Calculated properties

Crystal, Space group, Case, lab value, Theory, Result
wurtzite boron phosphide, -, "Au_B center, 1 in every 36 substituted", -, r²SCAN+D3(BJ)-ATM, energy of substitution 4.55 eV
VSn2, "P6222, No. 180", -, VSn2 (Fddd): volume = 20.24 Å³/atom (diffraction), MACE-MPA-0 (machine-learned potential), mean atomic volume 19.9 Å³/atom
Ti4BiSb3, "R3, No. 146", -, -, LDA, theoretical band gap 0.00 eV
CrCo2Ge, Fm-3m, -, -, r²SCAN, magnetic moment per atom 1.00 μB per atom